r2SCAN predicts that YMgCo₄ (space group F4̄3m, cubic) has an average volume per atom of 14.4 Å³ per atom.
r2SCAN predicts that SrGa₂(SeO₃)₄ (space group P1̄, triclinic) has an average volume per atom of 13.8 Å³ per atom.
r2SCAN gives Ag₃VO₄ (space group P4̄3n, cubic) an average volume per atom of 14.2 Å³ per atom. When Ag3VO4 (C2/c) is measured, the volume is 14.55 Å³/atom (153 K, diffraction).
r2SCAN predicts that YIr2Zn3 (space group P6/mmm) has an average volume per atom of 16.9 Å³ per atom.
r2SCAN+rVV10 predicts that C₁₂H₁₂N₂O₅ (space group P1̄, triclinic) has an average volume per atom of 8.8 Å³ per atom.
r2SCAN+rVV10 predicts that C5H4AgF3N2O3S (space group C2/c) has an average volume per atom of 11.5 Å³ per atom.
r2SCAN predicts that SrZr(AsO₄)₂ (space group P3̄m1, trigonal) has an average volume per atom of 15.2 Å³ per atom.
r2SCAN+U+rVV10 gives Mn(OH)F (space group R3m) an average volume per atom of 11.2 Å³ per atom.
r2SCAN gives ScMgAgGa (space group F4̄3m, cubic) an average volume per atom of 18.5 Å³ per atom.
r2SCAN+U gives BiFeO(AsO₄) (space group P1̄, triclinic) an average volume per atom of 13.6 Å³ per atom.
r2SCAN gives Sc₅Sb₃N (space group P6₃/mcm, hexagonal) an average volume per atom of 20.0 Å³ per atom.
r2SCAN predicts that CrMnFeSi (space group F-43m) has an average volume per atom of 10.8 Å³ per atom.
r2SCAN gives Ca₄AmN₅ (space group I4/m, tetragonal) an average volume per atom of 14.6 Å³ per atom.
r2SCAN predicts that MgIrPtZn (space group F4̄3m, cubic) has an average volume per atom of 14.3 Å³ per atom.
r2SCAN+rVV10 gives C₇H₆ClNS (space group P2₁/c, monoclinic) an average volume per atom of 11.6 Å³ per atom.
r2SCAN+rVV10 predicts that Sr₃SnS₄ (space group I4/mmm, tetragonal) has an average volume per atom of 26.6 Å³ per atom.
r2SCAN predicts that CaLuCuSe₃ (space group Cmcm, orthorhombic) has an average volume per atom of 22.6 Å³ per atom.
r2SCAN gives Ti3Pt4 (space group R-3) an average volume per atom of 15.7 Å³ per atom.
r2SCAN gives YPd₃Cu₈ (space group P3m1, trigonal) an average volume per atom of 13.5 Å³ per atom.
r2SCAN predicts that Ta2Co3Ni3 (space group Pmmm) has an average volume per atom of 11.8 Å³ per atom.
r2SCAN gives BaMg₃Ga₂ (space group C2/m, monoclinic) an average volume per atom of 25.6 Å³ per atom.
r2SCAN+rVV10 gives Tl₃CeNp₃S₈ (space group R3̄m, rhombohedral) an average volume per atom of 28.5 Å³ per atom.
r2SCAN+U gives Ra₂Cr₂Ti₄O₁₃ (space group C2/m, monoclinic) an average volume per atom of 12.9 Å³ per atom.
r2SCAN gives LiAgZrF6 (space group P-31c) an average volume per atom of 14.2 Å³ per atom.